Computed values

formula & space group & system & observed & functional & remark & E$_f$ [eV/atom] \\
\hline
MgZnTe$_2$ & P3m1, No. 156 & - & - & PBE+D3(BJ) & - & -0.57 \\
MgNiF$_4$ & Cmmm, No. 65 & - & - & PBEsol & - & -2.60 \\
BiTaC$_2$ & P6$_3$mc, No. 186 & - & - & PBE+D3(BJ) & - & 0.70 \\
HfWSiGeO$_8$ & Imm2, No. 44 & - & - & PBEsol & - & -2.44 \\
HgFI & P-4m2, No. 115 & - & - & SevenNet-l3i5+D3(BJ) (machine-learned potential) & - & -0.96 \\
Ba$_2$GdHg$_{10}$Zn & Immm, No. 71 & - & - & PBE+U & - & -0.28 \\
WHfS$_4$ & P3m1, No. 156 & - & - & PBE & doubtful: it includes the strain energy of another functional's geometry & -1.04 \\
rocksalt InP & Fm-3m, No. 225 & - & InP (F-43m): formation enthalpy -75 kJ/mol (298 K, thermochemical tables) & RPBE & - & 0.02 \\
TaNbP$_2$ & Pmm2, No. 25 & Pmm2 ordering, 12% unlike pairs & - & LAK & doubtful: it includes the strain energy of another functional's geometry & -0.99 \\
Ga$_4$PAs$_3$ & Cm, No. 8 & - & - & r2SCAN & - & -0.46 \\
GeSb$_2$Te$_4$ & R3m, No. 160 & - & GeSb2Te4 (phase not stated): formation enthalpy -0.136 eV/atom & optB88-vdW & doubtful: it includes the strain energy of another functional's geometry & -0.11 \\
ZrHfO$_4$ & P2$_1$, No. 4 & - & - & LDA & - & -4.07 \\
Ga$_2$NI & P-6m2, No. 187 & - & - & rVV10 & - & -0.06 \\
ScGaAlN$_3$ & Imm2, No. 44 & - & - & LDA & - & -1.40 \\
cubic PbHfO$_3$ & - & initialized in Pm-3m symmetry & - & SevenNet-l3i5 (machine-learned potential) & - & -2.55 \\
Hf2Zr2S3Se5 & - & sheet & - & PBE & doubtful: it includes the strain energy of another functional's geometry & -1.43 \\
CdPtSe$_2$ & P-3m1, No. 164 & - & - & PBE & - & -0.21 \\
WMo$_5$Cr$_2$N$_8$ & Cm, No. 8 & - & - & PBE & doubtful: it includes the strain energy of another functional's geometry & -0.38 \\
PNbO$_4$ & Cmmm, No. 65 & - & - & LDA & - & -2.54 \\
Ir2RhCoAl4 & P4/mmm & - & - & r2SCAN & doubtful: it includes the strain energy of another functional's geometry & -0.98 \\
Sn$_2$GeC$_2$ & R3m, No. 160 & - & - & MACE-MPA-0 (machine-learned potential) & - & 0.69 \\
PbSiSe$_2$Te & - & 2D sheet & - & rVV10 & - & -0.04 \\
Ru$_6$GeAs & R-3m, No. 166 & - & - & PBEsol & - & 0.19 \\
HfWSi$_4$ & F222, No. 22 & - & - & PBE & doubtful: it includes the strain energy of another functional's geometry & -0.35 \\